## BaCaSn2O6 [P4/mmm]
r2SCAN results
remark: doubtful
orientationally averaged effective hole mass (harmonic average): 1.718 m_e

## alpha-cristobalite silicon dioxide
WC results
computed min. direct gap: 5.628 eV
lab value: SiO2 (P42/mnm): optical gap 8.75 eV (single crystal, 290 K, optical absorption threshold)

## BaVSe3 [P63/mmc], no spin
WC results
remark: doubtful: it includes the strain energy of another functional's geometry
energy difference E − EFM (reference initialized as FM): 114.4 meV per V atom

## ordered In₀.₄Ga₀.₆P [R3m], (0001) in-plane biaxial strain of -0.75%
GFN1-xTB (tight binding) results
average volume per atom: 23.5 Å^3/atom

## C [Fd-3m], +1% biaxial strain in the (001) plane
PBE results
static εr: 5.9
lab value: unstrained C (Fd-3m): static permittivity 5.7 (roughly)

## titanium orthosilicate (TiSiO₄) [Pmma], (001) in-plane biaxial strain of +2.25%
HSE06 results
computed band-gap energy: 4.82 eV

## Sn₈CuPd [C222], +2.4% strain along [100], no Poisson relaxation
PBE results
computed band-gap energy: 0.00 eV

## Ru₃Mn₃Ge₂ [Amm2]
PET-OMat-S (machine-learned potential) results
remark: without LO-TO splitting
highest phonon wavenumber at q = 0 (without LO–TO splitting): 272 cm^-1

## MgCdZn2O4 [Pm]
MACE-MPA-0 (machine-learned potential) results
incompressibility: 108 GPa

## WSe2, sheet, +6% uniaxial strain in its plane, at right angles to a shortest lattice vector, other dimensions held
GFN1-xTB (tight binding) results
energy relative to the unstrained structure: 42.45 meV/atom
σ2D (uniaxial, tensile positive): 6.508 N/m

## rock-salt titanium monocarbide
AM05 results
density of states within about 0.2 eV of the Fermi energy: 0.150 states/eV per atom
Fermi velocity averaged over the Fermi surface: 5.627 10⁵ m/s

## TiWTaC3 [P3m1], -1.5% biaxial strain in the (0001) plane
LDA results
density of states within about 0.2 eV of the Fermi energy: 0.344 states/eV per atom

## Ag5AuSn2 [Pm]
PBE results
average volume per atom: 19.6 Å^3/atom

## VMn₂SbTe₅, nanosheet
PBE results
remark: doubtful
work function φ: 4.94 eV

## ordered In₀.₂₅Ga₀.₇₅Te [P3m1], (0001) in-plane biaxial strain of +1.5%
PBE+D3(BJ) results
remark: doubtful
density of states within about 0.2 eV of the Fermi energy: 0.022 states/eV per atom

## SnInAg₆ [P4/mmm], (001) in-plane biaxial strain of +3%
PBE results
cell parameter a: 4.419 Å
c lattice constant: 7.971 Å
ρ_calc: 9.396 g cm⁻³
mean NN distance: 2.971 Å
shortest In nearest-neighbour distance: 2.966 Å
longest In bond length in the first coordination shell: 3.125 Å